| formula | symmetry | system | method | average volume per atom [Å³ per atom] | measured |
|---|---|---|---|---|---|
| C₂BiO₃ | C2/m | biaxial ε∥ = -1.6%, (100) plane | rVV10 | 13.9 | - |
| AgAlSe2 | P42/m | - | DFT-PBEsol | 28.1 | AgAlSe2 (I-42d): volume 23.83 Å³/atom (diffraction) |
| Ta₃NbGa₂B₂ | Cm | - | DFT-PBEsol | 14.7 | - |
| TaWAl | Fmm2 | - | DFT (LDA) | 16.0 | - |
| ZrTiZn | P4/nmm | - | DFT (r2SCAN) | 18.1 | - |
| SrH₂PbO₂BrCl | Cm | - | MACE-MPA-0+D3(BJ) (machine-learned potential) | 18.5 | - |
| HfNb₃AuIn | P1 | - | hybrid DFT (HSE06) | 18.8 | - |
| HfZrS₃Te | P3m1 | - | r²SCAN+rVV10 | 24.8 | - |
| Ba₅Ta₄O₁₅ | P-3m1 | - | DFT-PBEsol | 14.1 | volume 14.29 Å³/atom (298 K, diffraction) |
| Ge5Si | Imm2 | - | DFT-PBEsol | 22.3 | - |
| Rb4KH5 | R-3m | -3% biaxial strain in the (0001) plane | DFT-PBEsol | 24.1 | - |
| In2Al2P3As | R3m | - | TM | 23.3 | - |